Calculated properties

WTiO4(010) surface in Cmmm, d_slab = 3.4 Å
functional: PBEsol
work function: 4.73 eV

orthorhombic PtSi(010) surface, d_slab = 7.2 Å
functional: PBEsol
work function: 4.94 eV
lab value: PtSi (Pnma): work function 5.4 eV (300 K)

TaTe4(100) surface in P4/mcc, d_slab = 19.8 Å
functional: PBE
work function: 4.70 eV

AgAl5 in C2/m, (100) surface, 7.0 Å film
functional: WC
work function: 3.87 eV

VPBr in P3m1, two-dimensional crystal, 3-layer
functional: LDA
remark: doubtful
work function: 5.21 eV

V3B4 in Immm, (100) surface, 5.9 Å film
functional: LDA
work function: 5.03 eV

Sr2FeO3Cl(100) surface in P4/nmm, d_slab = 5.8 Å
functional: PBEsol
remark: not the ground state
work function: 3.17 eV

SnO, In substituting for Sn in a sheet, 25% In
functional: PBEsol
work function: 4.61 eV

TiSi in Fm-3m, (110) surface, 7.2 Å film
functional: PBEsol
work function: 4.51 eV

CoSi2, slab model of the (111) surface, t ≈ 9 Å, outermost Si atoms replaced with V
functional: optB88-vdW
work function: 2.84 eV

RuIrO4(100) surface in P-421m, d_slab = 8.9 Å
functional: PBEsol
work function: 5.85 eV

TaAs2(001) surface in C2/m, d_slab = 6.7 Å
functional: optB88-vdW
work function: 5.17 eV

Hf2TaNbC4(110) surface in P4/mmm, d_slab = 4.6 Å
functional: PBE
work function: 3.25 eV

bcc Mo(110) surface, d_slab = 15.6 Å
functional: PW91
work function: 4.57 eV
lab value: work function 4.95 eV ((110) face)

HfSn3S4Se2Te2, two-dimensional crystal
functional: PBEsol
remark: doubtful
work function: 5.26 eV

Ta5As4(110) surface in I4/m, d_slab = 13.8 Å
functional: PBEsol
work function: 4.06 eV

Bi2Te3, Si substituting for Bi in a sheet, 25% Si
functional: PBEsol
work function: 4.94 eV

Ag2CuAl2, (001) film, about 9 Å thick ({110} on the underlying tetragonal axes), with Au for the outermost Ag
functional: PBE
work function: 4.46 eV

NiCu(110) surface in C2/m, d_slab = 4.7 Å
functional: WC
work function: 4.26 eV

Li2AgSn2 in I41/amd, (001) surface, 14.9 Å film
functional: WC
work function: 3.92 eV

TaNb2N3(10-10) surface in R32, d_slab = 5.9 Å
functional: PBEsol
work function: 4.13 eV

GaCo, slab model of the (110) surface, t ≈ 12 Å, outermost Ga atoms replaced with Hf
functional: PBE
work function: 4.14 eV

Li3Ga2(0001) surface in R-3m, d_slab = 4.6 Å
functional: MS2
remark: doubtful
work function: 2.76 eV

B2 NiAl in Pm-3m, (110) surface, 12.1 Å film
functional: PBEsol
work function: 4.85 eV
lab value: work function 4.81 eV (CsCl structure (B2), (110) face, photoemission low-energy cutoff)

VNbC2 in R-3m, (10-10) surface, 5.3 Å film
functional: PBE
work function: 4.15 eV

WMoTe4, As substitutional on Te (As_Te) (next to 2 Mo and 1 W) in a sheet, substituted fraction x = 1/24
functional: PBE
remark: doubtful
work function: 4.78 eV

WAs2 in C2/m, (100) surface, 4.0 Å film
functional: PBE
work function: 4.50 eV

B20 RuGe(001) surface, d_slab = 9.8 Å
functional: rev-vdW-DF2
work function: 4.86 eV

Ta2C, slab model of the (11-20) surface, t ≈ 8 Å, outermost Ta atoms replaced with Nb
functional: PBEsol
work function: 3.70 eV

NiPt(10-10) surface in R-3m, d_slab = 5.5 Å
functional: PBE
work function: 5.10 eV

fcc Au(001) surface, d_slab = 10.2 Å
functional: optB88-vdW
work function: 5.36 eV
lab value: work function 5.47 eV (fcc, single crystal, (001) face)

NbP(110) surface in I41md, d_slab = 7.1 Å
functional: PBE
work function: 3.95 eV